Computed values

| Compound | Symmetry | Case | measured | Theory | Result |
|---|---|---|---|---|---|
| AgAlS<sub>2</sub> | P3m1, no. 156 | +3.38% shear strain between [0001] and [11-20] | - | PBEsol+D3(BJ) | energy relative to the unstrained cell 0.823 meV/atom; shear stress 0.453 GPa |
| SrGaH<sub>5</sub> | P2<sub>1</sub>, no. 4 | - | - | DFT (PBEsol) | volume 11.5 Å³ per atom |
| GaP | P4<sub>2</sub>/mnm, no. 136 | - | GaP (F-43m): volume 20.24 Å³/atom (diffraction) | DFT (r2SCAN) | volume 21.4 Å³ per atom |
| cristobalite-type BAsO<sub>4</sub> | - | -1.2% biaxial strain in the (110) plane | - | GW (G0W0@r²SCAN) | calculated smallest direct gap 8.445 eV |
| Ta3Pd | Cmmm | - | - | hybrid DFT (HSE06) | transverse speed of sound in a polycrystal 1.695 km/s; elastic Debye temperature 221.7 K |
| SrAg2GaGe | Imm2 | - | - | DFT (r2SCAN) | lattice constant a 4.259 Å; lattice constant b 4.532 Å; lattice constant c 11.30 Å; density 6.787 g/cm³; mean distance to the nearest neighbour 2.759 Å |
| Zr<sub>3</sub>MoRu<sub>2</sub> | P4/mmm, no. 123 | - | - | DFT (LDA) | density of states within about 0.2 eV of the Fermi level 0.721 states/eV per atom |
| SrMg<sub>2</sub>N<sub>2</sub> | P-3m1, no. 164 | -1% biaxial strain in the (0001) plane | - | AM05 | calculated smallest direct gap 1.868 eV |